DFT results

## MnP-type RhGe, +2.4% uniaxial strain along [100]
DFT-PBE results
theoretical band-gap energy: 0.00 eV
experiment: unstrained RhGe (Pnma): band gap 0 eV (a metal, no gap)

## SnSi₃C₂Ge₂ [Pmm2, No. 25], -0.75% uniaxial strain along [010]
DFT (LDA) results
theoretical band-gap energy: 0.00 eV

## tungsten molybdenum sulfide (WMo₃S₈) [Pmm2, No. 25], -1.2% biaxial strain in the (010) plane
HSE06@PBE results
theoretical band-gap energy: 1.29 eV

## wurtzite MgO [P63mc], +4.5% shear strain between [11-20] and [1-100]
HSE06@PBE results
theoretical band-gap energy: 5.06 eV
experiment: unstrained MgO (rock salt, Fm-3m): band gap 7.7 eV

## SnGeO₄ [Pmn2₁, No. 31]
revPBE+D3(BJ) results
theoretical band-gap energy: 1.00 eV

## Ga₄SeS₃ [P3m1, No. 156], +0.5% biaxial strain in the (0001) plane
PBE+D3(BJ) results
theoretical band-gap energy: 1.28 eV

## GeSi₂N₄ [Imma, No. 74], -0.8% biaxial strain in the (001) plane
PBE+D3 results
theoretical band-gap energy: 1.76 eV

## LiBiSeTe [Pmn2₁, No. 31], +3% uniaxial strain along [001], other dimensions held
PBE0@PBE results
theoretical band-gap energy: 1.98 eV